Ca3PCl3 [Pm-3m, cubic], neutral V_{P}, 28-atom supercell, elemental reference states | MACE-MPA-0 (machine-learned potential) | energy of formation 4.01 eV
Si3GeO8 [P1], Ga substituting for Si (site 1 of 3), 1 in 6 | PBE | energy of substitution 5.56 eV
MgZnSi2N4 [Pc, monoclinic] | HSE06+D3(BJ) (remark: doubtful: it includes the strain energy of another functional's geometry) | enthalpy of mixing ΔH_mix from the Pna21 end members ZnSiN2 and MgSiN2 -3.558 meV per atom
IrRu3 [Imm2, orthorhombic] | PET-OMAD-S (machine-learned potential) | enthalpy of mixing ΔH_mix with respect to pure P63/mmc ruthenium and P63/mmc iridium -48.50 meV per atom
lithium arsenide [Fm-3m, cubic], neutral V_{Li} (next to 8 Li), 64-atom host supercell, Li-rich regime | MACE-MPA-0+D3(BJ) (machine-learned potential) | energy of formation 0.66 eV
chalcopyrite AGSe [I-42d, tetragonal] | PBEsol | cell parameter a 5.924 Å | c lattice constant 11.15 Å | density ρ 5.696 g cm⁻³ | mean nearest-neighbour distance 2.477 Å | smallest interatomic separation 2.436 Å [experiment: a = 5.985, c = 10.9 Å (chalcopyrite, 298 K), density 5.84 g/cm³ (chalcopyrite, X-ray)]
Zr3CN2 [Immm, orthorhombic] | PBEsol | DOS near EF (about ±0.2 eV) 0.286 states/eV per atom
AlGaSb2 [P-4m2, tetragonal] | PBE | bulk modulus 48 GPa
Li3VS4 [P-43m, cubic] | PET-OMAD-S (machine-learned potential) | heat of formation -1.09 eV per atom
AlGa3N4(0 1 0) surface [Cm, monoclinic], 8.0 Å thick | HSE06@PBE | theoretical lowest direct bandgap 3.039 eV [experiment: AlGa3N4 (alloy, P63mc): band gap 3.95 eV (film, 106 nm, 300 K, spectroscopic ellipsometry)]
InSb3Se4TeS, freestanding sheet | PBE (remark: doubtful) | ionisation energy 5.18 eV
Zn2SnSiN4 [Pc, monoclinic] | PBEsol | Hill shear modulus 87.33 GPa | Young's modulus (Voigt–Reuss–Hill average) 224.4 GPa | isotropic Poisson ratio (VRH) 0.285
InRu [Pm-3m, cubic] | rev-vdW-DF2 (remark: doubtful) | DOS near EF (about ±0.4 eV) 0.916 states/eV per atom
GeSi3 [Pmc21] | PET-OMAD-S (machine-learned potential) | heat of formation 0.01 eV per atom
GaAlAs2(0 1 0) surface [Cm, monoclinic], 4.0 Å thick | r²SCAN | mean nearest-neighbour distance 2.390 Å | film thickness measured between the outermost atomic centers 2.436 Å | smallest interatomic separation 2.385 Å
ZrTiS4 [P-3m1, trigonal], Nb_{Zr}, substitution level 1/4 | r2SCAN+D3(BJ) (remark: doubtful) | net magnetic moment of the simulation cell (spin only) 0.125 μB | maximum local spin moment 0.050 μB
Bi2Sb2S3Te3 [C2/m, monoclinic], freestanding sheet, number of layers: 2 | HSE06@PBE | EA 4.54 eV
Sn2Ge7Si3 [P3m1, trigonal], In_{Sn} (next to 4 Ge), 25% In-doped | PBE | cell parameter a 4.089 Å | c lattice constant 20.52 Å | mean dopant-site bond length (CN = 4) 2.679 Å | change in cell volume per atom -0.221 %
silicon dioxide, (001) thin film, approximately 9 Å thick, with Se on the outermost O sites | PBEsol+D3(BJ) | EA 4.19 eV
SnSi3Ge4 [P3m1, trigonal], neutral V_{Si} (next to 4 Si), supercell of 32 atoms | LAK | DOS near EF (about ±0.4 eV) 0.154 states/eV per atom
Hf2Ti3CN4 [R-3m, rhombohedral] | r²SCAN | DOS near EF (about ±0.4 eV) 0.353 states/eV per atom
rocksalt niobium monocarbide | r²SCAN | DOS near EF (about ±0.2 eV) 0.355 states/eV per atom | ⟨vF⟩ 8.361 10⁵ m/s
SrSnS2(0 1 0) surface [P2_1/c, monoclinic], 17.5 Å thick | r²SCAN | ionisation energy 4.05 eV
FeCoB2(0 1 0) surface [Amm2, orthorhombic], 5.7 Å thick | PBE | work function φ 4.73 eV